DFT results

As measured, ZnFe2O4 (Fd-3m) has a volume of 10.74 Å³/atom (diffraction). When spinel ZnFe2O4 (Fd-3m) is calculated with HSE06, the volume is 10.8 Å3/atom.
We ran r2SCAN on Ti2ZnN (Cmcm) and found that its volume is 12.7 Å3/atom.
When η-carbide W3Mn3C is calculated with r2SCAN, the volume is 12.8 Å3/atom.
When SrIr2GaSi (I4mm, no. 107) is calculated with r2SCAN, the volume is 18.5 Å3/atom.
When Cs2MgH4 (Pnma) is measured, the volume is 23.59 Å³/atom (diffraction). When Cs2MgH4 (I4/mmm, no. 139) is calculated with r2SCAN, the volume is 19.5 Å3/atom.
When MgCo4(TeO3)4Br2 (C2/c) is calculated with r2SCAN+U+rVV10, the volume is 15.5 Å3/atom.
When Li3V5O8 (R-3m, no. 166) is calculated with HSE06, the volume is 9.2 Å3/atom.
We ran r2SCAN+rVV10 on TmNiI (P-3m1, no. 164) and found that its volume is 25.6 Å3/atom.
We ran r2SCAN on CoRuO4 (Cmmm) and found that its volume is 9.5 Å3/atom.
Experimentally, Hg3Te2Cl2 (I213) has a volume of 29.01 Å³/atom (diffraction). We ran r2SCAN+rVV10 on Hg3Te2Cl2 (I2_13, no. 199) and found that its volume is 28.8 Å3/atom.
We ran r2SCAN on Sr3Ni2O5 (Immm, no. 71) and found that its volume is 13.6 Å3/atom.
We ran r2SCANh on double perovskite Ba2InSbO6 and found that its volume is 14.1 Å3/atom.
When Mn2Co3Si (P-3m1, no. 164) is calculated with r2SCAN, the volume is 11.1 Å3/atom.
We ran LAK on Li2SrP2 (I4/mmm, no. 139) and found that its volume is 18.7 Å3/atom.
We ran r2SCAN on TiTa2C3 (P-3m1, no. 164) and found that its volume is 10.8 Å3/atom.
When HfSe (P-6m2, no. 187) is calculated with r2SCAN, the volume is 19.3 Å3/atom.
When TmMnSi (Pnma, no. 62) is calculated with r2SCAN, the volume is 18.3 Å3/atom.
We ran r2SCAN on Cd2Zn (Fm-3m, no. 225) and found that its volume is 21.4 Å3/atom.
We ran r2SCAN on half-Heusler TaCoSn and found that its volume is 17.3 Å3/atom.
We ran r2SCAN on HfFe (Pm-3m, no. 221) and found that its volume is 15.4 Å3/atom.
When FeSi2 (Cmce) is measured, the volume is 12.54 Å³/atom (diffraction). We ran r2SCAN on orthorhombic iron disilicide and found that its volume is 12.2 Å3/atom.
Experiment gives Os2Ge3 (P-4c2) a volume of 15.02 Å³/atom (diffraction). When Os2Ge3 (P-4c2, no. 116) is calculated with HSE06, the volume is 15.3 Å3/atom.
As measured, ZrNiH (Cmcm) has a volume of 11.76 Å³/atom (diffraction). We ran r2SCAN on ZrNiH (Cmcm, no. 63) and found that its volume is 11.4 Å3/atom.
We ran r2SCAN on GdFeAl4 (P2_1/m, no. 11) and found that its volume is 17.6 Å3/atom.